Simulation summary

We ran r2SCAN+D4 on triclinic MoNCl₃ in #2 and found that its average volume per atom is 25.0 Å³/atom. When it is measured, the volume is 24.49 Å³/atom (diffraction).

When a neutral Y vacancy in YPtAs in P63/mmc (Y-rich) is calculated with r²SCAN, the defect formation enthalpy ΔHf is 4.16 eV.

When rhombohedral ThSc₂ in #166 is calculated with r²SCAN, the bulk modulus is 54 GPa.

We ran G0W0 with spin-orbit coupling on Sr16TaNb7O24N8 in Amm2 and found that its calculated Eg is 1.82 eV.

We ran r2SCAN+rVV10 on the (0 0 1) surface of tetragonal Ag₂MgGeSe₄ in #82 (remark: may be polar) and found that its E_surf is 0.60 J/m2.

We ran r2SCAN+rVV10 on orthorhombic PdZnIn in #62 and found that its density is 9.51 g/cm^3, its signed distance to the hull of all other phases (positive above) is 48 meV atom⁻¹, its cohesive energy Ec is 3.36 eV/atom and its electronic DOS g(EF) is 0.26 per eV per atom.

We ran r2SCANh on tetragonal AgCu₁₅P₁₆N₃₂ in #82 and found that its magnetic moment per atom is 0.00 Bohr magnetons per atom.

We ran PET-MAD, on structures that it relaxed and DFT didn't on the (0 1 0) surface of orthorhombic perovskite CaIrO₃ (remark: on the O side of (010), O next to Ir, H to Ir and O) and found that its MLIP activation barrier Ea for dissociation of adsorbed H₂O at MLIP-optimized geometries is 0.29 eV and its transition-state energy for H₂O dissociation (MLIP energies and geometries) is -1.03 eV.